| crystal | space group | case | theory | remark | top zone-centre optical mode [1/cm] | experiment |
|---|---|---|---|---|---|---|
| Ba2LaRuO6 | P-1 | +1% biaxial strain in the (100) plane | r2SCAN | not the ground state; without LO-TO splitting | 731 | - |
| ordered Rh2Ga0.5Al0.5Sn | Pmmm | same cell size and shape as Co4GaAlSn2 | r2SCAN | without LO-TO splitting | 356 | - |
| potassium sulfide K2S | Fm-3m | - | PBEsol | without LO-TO splitting | 169 | - |
| Ir-Ni compound IrNi | Pmmn | - | BEEF-vdW | without LO-TO splitting | 245 | - |
| ordered Sc0.5In0.25Al0.25N | Cmmm | - | PET-OMat-S (machine-learned potential) | without LO-TO splitting | 643 | - |
| ZrTaS3Te | P3m1 | - | HSE06+D3(BJ) | without LO-TO splitting | 385 | - |
| tantalum silicide TaSi | Pnma | uniaxially strained by +1% along [001] | PBEsol | without LO-TO splitting | 443 | - |
| ordered In0.375Ga0.625P0.25As0.75 | R3m | - | r2SCAN | without LO-TO splitting | 363 | - |
| Cu-Pd-In compound CuPd2In | Fm-3m | same cell size and shape as HfPd2In | r2SCAN | without LO-TO splitting | 129 | - |
| HfSSe | P-3m1 | - | r2SCAN+D3(BJ) | without LO-TO splitting | 321 | - |
| ordered InSe0.75S0.25 | R3m | external pressure of 0.5 GPa | PET-MAD-S 1.6+D3(BJ) (machine-learned potential) | without LO-TO splitting | 279 | - |
| hexagonal MnCoGe | P63/mmc | +2.4% biaxial strain in the (10-10) plane, other dimensions held | HSE06 | without LO-TO splitting | 241 | - |
| gallium aluminum nitride GaAl2N3 | Imm2 | uniaxially strained by -0.75% along [001] | PBEsol | without LO-TO splitting | 721 | - |
| Pd-Au-Ag-In compound PdAuAgIn | I-4m2 | -3.6% equibiaxial strain in (100), other strain components zero | HSE06 | without LO-TO splitting | 195 | - |
| Mg-Sc-Y-Al compound MgScYAl | F-43m | - | PBEsol | without LO-TO splitting | 259 | - |
| Ru3CdSiGe | I4/mmm | on the lattice of Ru3ZnSiGe | PBEsol | without LO-TO splitting | 376 | - |
| NbIr3 | Pm-3m | - | r2SCAN | without LO-TO splitting | 169 | - |
| ordered Sn0.25Si0.75 | Pmmn | same cell size and shape as GeSi3 | GFN1-xTB (tight binding) | without LO-TO splitting | 548 | - |
| Mo-Ni-Al compound MoNi3Al2 | P4/mmm | - | PET-OMat-S (machine-learned potential) | without LO-TO splitting | 314 | - |
| sodium magnesium antimonide NaMg4Sb3 | P4/mmm | external pressure of 2 GPa | MACE-MPA-0 (machine-learned potential) | without LO-TO splitting | 260 | - |
| CoB | P63/mmc | - | r2SCAN | without LO-TO splitting | 757 | - |
| zinc-blende CdS | F-43m | +4.5% shear strain between [001] and [110] | r2SCAN | without LO-TO splitting | 228 | CdS (F-43m): highest zone-centre phonon = 246 cm⁻¹ (film, 4.1 nm, 100 K, in situ resonant Raman) |
| Nb-Au compound Nb7Au | P4/mmm | - | MACE-MPA-0 (machine-learned potential) | without LO-TO splitting | 210 | - |
| Sn5Ge4C3 | P3m1 | - | PET-OMAD-S (machine-learned potential) | without LO-TO splitting | 650 | - |